DFT results

With TM, we obtain for FrAgCu₂Se₂ (C2/m) (under biaxial strain of -1% in the (010) plane) a volume of 29.8 Å³ per atom.
With MGGAC, we obtain for TiIrBi (F4̄3m) a mean electron mass of 0.71 electron masses.
Calculations on CaSiSeO₆ (P312) (same cell size and shape as CaGeSeO₆) with G0W0+BSE yield a binding energy of the lowest direct exciton of 1.649 eV, an energy of the lowest bright exciton of 4.346 eV and a refractive index at 589 nm with excitons of 1.861.
With DFT (PBEsol), we obtain for K₂GeSeTe (P2₁/m) (remark: doubtful) a mean electronic relative permittivity of 6.767 and a long-wavelength refractive index (mean over directions) of 2.601.
With optB88-vdW, we obtain for Al4PAsSb2 (R3m) (+3.6% shear strain between [1-100] and [11-20]) an energy relative to the unstrained cell of 4.068 meV/atom and a shear stress of 1.389 GPa.
With r2SCAN meta-GGA, we obtain for Pd₄Au₃Al (I4/mmm) a resistivity at 300 K of 6.5 μΩ cm.
With N12-SX, we obtain for Sr2HfO4 (Pbam) (-1.5% biaxial strain in the (001) plane) a calculated smallest direct gap of 5.228 eV.
With Stillinger-Weber (force field), we obtain for cubic CdSe (F4̄3m) (uniaxially strained by +1% along [110]) a volume of 27.8 Å³ per atom. As measured, unstrained CdSe (P63mc) has a volume of 28.05 Å³/atom (diffraction).
With DFT (PBEsol), we obtain for Mg3Mn2HgS6 (P3m1) (remark: not the ground state) a lowest optical phonon at the zone centre (negative if imaginary) of 24.33 cm⁻¹.
With HSE06 hybrid DFT, we obtain for TlCdRhBr₆ (P312) a density of 4.948 g/cm³, a mean distance to the nearest neighbour of 2.618 Å, a lattice constant a of 6.890 Å, a lattice constant c of 7.338 Å and a mean distance from the Br site to its 2 nearest neighbours of 2.636 Å.
With Stillinger-Weber (force field), we obtain for zinc-blende CdS (F-43m) a volume of 24.8 Å³ per atom. When it is measured, the volume is 24.81 Å³/atom (diffraction).
With SCAN+rVV10, we obtain for VAl (Cmmm) a volume of 13.9 Å³ per atom.
Calculations on RbCdInF6 (P312) with r2SCAN meta-GGA (remark: doubtful: two programs disagree under PBEsol) yield a lattice constant c of 5.858 Å.
Calculations on CsRb4I4Cl (Immm) with HSE06 hybrid DFT yield a calculated band gap of 4.77 eV.
With PET-OMat-S+D3(BJ) (machine-learned potential), we obtain for Li2InGaS3Se (P1) a shear modulus (Hill average) of 18.83 GPa, a Young's modulus (Hill average) of 49.39 GPa, a highest zone-centre vibration of the computed cell of 411.8 cm⁻¹, an energy of mixing from Li2In2S3Se and Li2Ga2S3Se in the C2 structure of 1.002 meV/atom, a Poisson's ratio (Hill average) of 0.311 and a longitudinal speed of sound in a polycrystal of 4.375 km/s.
Calculations on Ti₂CB (P3̄m1) with DFT (PBEsol) yield a bulk modulus of 221 GPa.
With rVV10, we obtain for CuSeO₃ (P1̄) (at a pressure of 2 GPa) (remark: not the ground state) a largest spin moment on one atom of 0.599 μB. Experimentally, CuSeO3 (monoclinic, P21/c) at ambient pressure has an ordered moment of 0.73 μB (for Cu, 1.5 K, neutron diffraction).
With HSE06 hybrid DFT, we obtain for InBiO2 (P63/mmc) (-3.6% biaxial strain in the (11-20) plane, other dimensions held) a calculated band gap of 0.00 eV.
Calculations on CuGePTe (R3m) with HSEsol yield a density of states within about 0.2 eV of the Fermi level of 0.204 states/eV per atom and a mean Fermi velocity of 4.735 10⁵ m/s.
With r2SCAN meta-GGA, we obtain for zinc-blende BP (F-43m) (-1.2% uniaxial strain along [001]) a density of 3.005 g/cm³, a mean distance to the nearest neighbour of 1.957 Å, a shortest distance from B to its first shell of neighbours of 1.957 Å, a longest distance from B to its first shell of neighbours of 1.957 Å and a mean transverse strain of 0.211 %. In experiments on unstrained BP (sphalerite, F-43m), the density is 2.97 g/cm³ (theoretical (X-ray) density).
Calculations on Rh₂Ni₃ (Immm) (under biaxial strain of -1.5% in the (100) plane, other dimensions fixed) with HSE06 hybrid DFT yield a density of states within about 0.2 eV of the Fermi level of 0.383 states/eV per atom, a spin polarisation near the Fermi level of -43.24 %, a largest spin moment on one atom of 1.115 μB, an energy relative to the unstrained cell of -6.832 meV/atom and a mean in-plane stress, positive in tension of -6.827 GPa.
Calculations on Y₂C electride (R3̄m) with r2SCAN meta-GGA yield a lattice constant a of 3.618 Å, a lattice constant c of 18.39 Å, a density of 4.536 g/cm³, a mean distance to the nearest neighbour of 2.486 Å and a mean distance from Y to its 3 nearest neighbours of 2.486 Å. In experiments on Y2C (R-3m), a = 3.617, c = 17.96 Å (anti-CdCl2 type).
With HSE06 hybrid DFT, we obtain for ZrGe₂C₃ (Imm2) a calculated smallest direct gap of 1.583 eV.
With EAM (force field), we obtain for PtPd₂ (P3̄m1) (under biaxial strain of +3% in the (0001) plane, other dimensions fixed) an energy relative to the unstrained cell of 37.75 meV/atom and a mean in-plane stress, positive in tension of 11.91 GPa.
Calculations on ScInO3 (Pmn21) with r2SCAN meta-GGA (remark: doubtful: the cell and its end members may not have kept one structure) yield an energy of mixing from Sc2O3 and In2O3 in the Pnma structure of 19.86 meV/atom.
Calculations on NaScBi₂O₆ (R3) (under biaxial strain of -3% in the (0001) plane) with r2SCAN+D3(BJ) yield a volume of 13.5 Å³ per atom.
Calculations on B2 CoAl (Pm-3m) (+3% biaxial strain in the (111) plane) with HSE06 hybrid DFT (remark: without LO-TO splitting) yield a top optical phonon of 353 cm⁻¹.
With DFT-LDA, we obtain for Ta₄TiN₅ (P6̄m2) a volume of 10.3 Å³ per atom.
With rVV10, we obtain for Hf₂SSeTe₂ (P3m1) an elastic constant C33 of 41.54 GPa, an elastic constant C44 of 11.03 GPa and a Poisson's ratio (Hill average) of 0.241.
Calculations on LaLuCo₂Si₂ (Imma) (uniaxially strained by +2.4% along [100], zero transverse strain) with PET-OMat-S (machine-learned potential) (remark: doubtful: it relaxed to a cell whose proportions differ from the given one's by over 8%; without LO-TO splitting) yield a top optical phonon of 351 cm⁻¹.
Calculations on C15b Laves phase CaMgNi₄ with HSEsol yield a calculated band gap of 0.00 eV.
Calculations on ScAl₂N₃ (P3m1) (at a pressure of 4 GPa) with HSE12 yield a calculated band gap of 4.54 eV.